Calculated properties

Q: What does revPBE give for the (100) surface plane of rutile (titanium dioxide) (t_film = 9.2 Å)?
A: The VBM depth below vacuum is 7.5 eV.
In experiments on TiO2 (P42/mnm), the ionisation energy is 8 eV ((110) face).

Q: What does PET-OMAD-S+D3(BJ) (machine-learned potential) give for a sheet of SnSSe (P2/m) (2 layers)?
A: The cleavage energy is 0.6 J m⁻².

Task: estimate the PET-OMAD-S (machine-learned potential) result for a substitutional niobium impurity at the tantalum site (site 3 of 3) in Ta₃WMo₃ (R3m, No. 160) (doped at 1 in 12, biaxially strained by -2.25% in the (0001) plane).
Answer: substitution energy 0.2 eV

Task: estimate the GGA-PBE result for ordered Co₂Hf₀.₅Zr₀.₅Si₀.₅Ge₁.₅ (Amm2, No. 38).
Answer: average DOS within approximately ±0.4 eV of the Fermi level 0.693 states/eV per atom and mixing energy relative to Co₄HfZrSi₄ and Co₄HfZrGe₄ in the Cmmm structure 1.237 meV/atom

Q: What does GGA-PBEsol give for YMnSi (P4/nmm, No. 129)?
A: The average DOS within approximately ±0.2 eV of the Fermi level is 0.797 states/eV per atom, the spin polarization near EF is -38.64 % and the max. atomic spin moment ms is 1.877 μB.

Q: What does GGA-PBEsol give for a substitutional chlorine impurity at the sulfur site (site 1 of 3) in ordered BeZn₂S₁.₅Se₁.₅ (P1, No. 1) (1/9 substitution)?
A: The unit-cell edge length a is 3.761 Å, the cell length b is 7.675 Å, the unit-cell edge length c is 8.396 Å, the mean dopant–neighbour distance over the 4 closest atoms is 2.456 Å and the volumetric strain based on volume per atom is 1.012 %.

Task: estimate the GGA-PBEsol result for C15 HfZn₂ (remark: doubtful).
Answer: average DOS within approximately ±0.4 eV of the Fermi level 0.896 states/eV per atom

Task: estimate the GGA-PBEsol result for a substitutional silver impurity at the ruthenium site in RuAl₂ (I4/mmm, No. 139) (doped at 1 in 9, biaxially strained by -0.5% in the (001) plane) (remark: doubtful: the moment doesn't fit the electron count, so bands are partly filled on this k-mesh).
Answer: theoretical energy gap between occupied and unoccupied states 0.000 eV

Q: What does DFT-LDA give for a nanosheet of Hg₃AsSe₃SI (P6₃mc, No. 186) (3-layer slab) (remark: doubtful)?
A: The E_vac − E_CBM is 4.4 eV.

Task: estimate the PET-MAD-S 1.6+D3(BJ) (machine-learned potential) result for the (11-20) surface of Na2PdC2 (P-3m1) (4.5 Å film).
Answer: surface energy 0.6 J m⁻²

Q: What does GGA-PBEsol give for Cd substituting for Sc in CuScSe2 (I-42d) (12.5% Cd) (remark: doubtful)?
A: The net spin magnetic moment per cell is 0.330 μB and the max. atomic spin moment ms is 0.042 μB.

Task: estimate the GGA-PBEsol result for the (001) surface plane of Mn₂CoO₃ (Immm, No. 71) (t_film = 13.4 Å).
Answer: magnetic moment 1.9 μB/atom

Q: What does GGA-PBEsol give for the (110) surface of ZrTiSi4 (F222) (8.5 Å film)?
A: The average DOS within approximately ±0.2 eV of the Fermi level is 0.613 states/eV per atom.

Q: What does GGA-PBE give for Y₄SbAsS₃ (P6̄m2, No. 187)?
A: The cell volume per atom is 26 A^3/atom.

Q: What does GGA-PBE give for the (001) surface plane of GaBi (gallium bismuthide) (P4/nmm, No. 129) (t_film = 18.8 Å) (remark: doubtful)?
A: The average DOS within approximately ±0.2 eV of the Fermi level is 0.300 states/eV per atom.

Task: estimate the GGA-PBEsol result for the (001) surface plane of C38-type manganese aluminum germanide (t_film = 11.7 Å).
Answer: average DOS within approximately ±0.2 eV of the Fermi level 0.562 states/eV per atom, spin polarization near EF -9.59 % and max. atomic spin moment ms 2.025 μB

Q: What does GGA-PBEsol give for a slab cut parallel to the (112̄0) plane of AgCd (approx. thickness 8 Å, Au instead of the outermost Ag)?
A: The average distance from each atom to its closest neighbor is 2.813 Å, the thickness excluding van der Waals radii is 6.251 Å and the nearest-neighbor distance between a substituted site and the rest of the film is 2.797 Å.

Q: What does r²SCAN give for a substitutional indium impurity at the silicon site (next to 1 Ge and 3 Sn) in ordered Si₀.₅Ge₀.₂₅Sn₀.₂₅ (P3m1, No. 156) (5.56% In-doped)?
A: The unit-cell edge length a is 4.074 Å, the unit-cell edge length c is 6.817 Å, the mean dopant–neighbour distance over the 4 closest atoms is 2.669 Å and the volumetric strain based on volume per atom is 1.198 %.

Q: What does GGA-PBEsol give for Si (silicon)?
A: The bulk modulus is 94 GPa.
Experiment gives it a bulk modulus of 98 GPa (diamond).

Q: What does r²SCAN give for the (001) surface plane of trirutile cobalt tantalate (t_film = 18.0 Å)?
A: The average distance from each atom to its closest neighbor is 1.938 Å, the z_max − z_min of the slab's atomic positions is 17.53 Å and the minimum nearest-neighbour distance is 1.871 Å.

Task: estimate the PBE+D3(BJ) result for a nanosheet of AlTaTe₄ (P2/m, No. 10) (thickness 1 layer).
Answer: E_f -0.1 eV atom⁻¹

Q: What does RPBE give for a substitutional phosphorus impurity at the selenium site in NaInSe₂ (R3̄m, No. 166) (1/14 substitution) (remark: doubtful: it includes the strain energy of another functional's geometry)?
A: The substitution energy is 2.3 eV.

Task: estimate the r²SCAN result for Li₂ZnGe₂O₆ (P2, No. 3).
Answer: hole effective mass (harmonic mean over directions) 3.790 m0

Task: estimate the PBE+D3(BJ) result for a substitutional antimony impurity at the tin site (site 1 of 2) in ordered ZrSnS₃.₅Se₀.₅ (P3m1, No. 156) (16.7% Sb-doped).
Answer: unit-cell edge length a 3.664 Å, unit-cell edge length c 23.34 Å, mean dopant–neighbour distance over the 6 closest atoms 2.629 Å and volumetric strain based on volume per atom 0.198 %

Task: estimate the GGA-PBE result for the (0001) surface plane of Mn₃Sn (P6₃/mmc, No. 194) (t_film = 8.6 Å).
Answer: workfunction 4.4 eV

Task: estimate the GGA-PBEsol result for the (0001) surface of rhombohedral Sb (R-3m) (11.1 Å film) (remark: doubtful).
Answer: average DOS within approximately ±0.2 eV of the Fermi level 0.075 states/eV per atom

Q: What does GGA-PBE give for the (110) surface plane of AgCuNiSn (F4̄3m, No. 216) (t_film = 8.9 Å)?
A: The average distance from each atom to its closest neighbor is 2.633 Å, the z_max − z_min of the slab's atomic positions is 7.467 Å and the minimum nearest-neighbour distance is 2.581 Å.

Q: What does LAK give for the (0001) surface of β-Si3N4 (P63/m) (7.3 Å film)?
A: The E_vac − E_CBM is 3.6 eV.
When Si3N4 (amorphous) is measured, the electron affinity is 2.1 eV.

Q: What does GGA-PBEsol give for Cd2SeS (Cm)?
A: The unit-cell edge length a is 7.296 Å, the cell length b is 4.212 Å, the unit-cell edge length c is 7.310 Å, the calculated density is 5.265 g cm⁻³, the average distance from each atom to its closest neighbor is 2.553 Å and the S–neighbour distance averaged over the 4 closest atoms is 2.545 Å.

Q: What does r2SCANh give for a neutral F interstitial in LiCuAl10O16 (P2/m) (28-atom cell) (remark: doubtful: the run may have ended in a false, metastable or unconverged electronic or spin state)?
A: The theoretical width of the largest electronic gap close to EF is 3.749 eV, the theoretical energy gap between occupied and unoccupied states is 0.000 eV, the net spin magnetic moment per cell is 0.003 μB and the max. atomic spin moment ms is 0.054 μB.

Task: estimate the r²SCAN result for a substitutional nitrogen impurity at the carbon site in Nb₂C (diniobium carbide) (P3̄m1, No. 164) (biaxial ε∥ = -1% on (0001), 11.1% N).
Answer: average DOS within approximately ±0.4 eV of the Fermi level 0.375 states/eV per atom

Task: estimate the DFT-LDA result for a neutral missing boron atom in AlB2-type manganese diboride (in the boron-rich limit, using a cell of 24 atoms) (remark: doubtful: it includes the strain energy of another functional's geometry).
Answer: defect formation energy 1.0 eV